Within LDA, half-Heusler HfPtGe in F-43m is found to have a K0 of 174 GPa. Within MS2, K2Bi4S7 in C2/c (remark: doubtful) is found to have a hole effective mass mh* harmonically averaged over directions of 1.910 m0. Hf2NbO6 in P-3m1 (+3% biaxial (0001) strain at constant perpendicular cell length) was studied in MACE-MPA-0 (machine-learned potential), where its strain energy Es equals 32.21 meV per atom and its average of the two in-plane principal stresses (tension taken as positive) equals 14.49 GPa. WMoS2Se2 in P-6m2 (+3% biaxial strain in the (0001) plane) was studied in LDA (remark: doubtful: the gap is so narrow that the bands may be crossed or inverted), where its calculated electronic band gap equals 0.07 eV. Experimentally, WMoS2Se2 (alloy, P63/mmc) has an optical gap of 1.74 eV (nanostructure, UV-Vis absorbance). Within MACE-MPA-0 (machine-learned potential), CdZn5O6 in P3m1 (+1% biaxial strain parallel to (0001)) is found to have a strain energy Es of 1.433 meV per atom and an average of the two in-plane principal stresses (tension taken as positive) of 1.733 GPa. Within PET-OMAD-S (machine-learned potential), Ge9Sn in R3m is found to have a heat of formation of 0.03 eV atom⁻¹. Within PET-OMat-S (machine-learned potential), L12-ordered Fe3Pt (-1% axial strain in the [001] direction) is found to have a cell volume per atom of 13.0 Å^3/atom. In experiments on unstrained Fe3Pt (Pm-3m), the volume is 12.97 Å³/atom (diffraction). MgZnO2 in Pmn21 (+1.5% uniaxial strain along [001]) was studied in PBE, where its cell volume per atom equals 12.3 Å^3/atom. Within PBEsol, Cd4CuGaO6 in P2/m (at 1.5 GPa) is found to have a density of electronic states g(E) within roughly 0.4 eV on either side of the Fermi level of 0.153 states/eV per atom. Within PBE, Na2InCrO4 in C2/m (+1.5% biaxial strain parallel to (001)) is found to have a cell volume per atom of 12.0 Å^3/atom. Sr3Zr2RuO9 in P4/mmm was studied in PBEsol, where its cell volume per atom equals 13.4 Å^3/atom. ZrO2 in P4_2/nmc was studied in r²SCANh, where its calculated smallest direct gap equals 5.598 eV. When ZrO2 (tetragonal, P42/nmc) is measured, the smallest direct gap is 5.87 eV (film, nanostructure, 5 nm layers in Al2O3 nanolaminate, Al2O3 absorption subtracted, optical transmission and reflection). wurtzite ZnO (-2.4% biaxial (0001) strain at constant perpendicular cell length) was studied in SevenNet-l3i5+D3(BJ) (machine-learned potential) (remark: without LO-TO splitting), where its highest Γ-point phonon frequency equals 568 1/cm. As measured, ZnO (P63mc) has a highest zone-centre phonon of 552 cm⁻¹ (the silent B1 mode, at 10 K, by inelastic neutron scattering, on a single crystal). Within PET-MAD-S 1.6 (machine-learned potential), Ga3Al2As4Sb in R3m (+0.8% biaxial strain parallel to (0001)) is found to have a cell volume per atom of 24.4 Å^3/atom. Within PBEsol, Mg3Ag4In in R-3m (+1% biaxial strain in the (0001) plane) is found to have a density of electronic states g(E) within roughly 0.2 eV on either side of the Fermi level of 0.252 states/eV per atom, a strain energy Es of 1.900 meV per atom and an average of the two in-plane principal stresses (tension taken as positive) of 1.677 GPa. Within MACE-MPA-0 (machine-learned potential), LaYLu2O6 in P-3m1 is found to have a cell volume per atom of 15.5 Å^3/atom.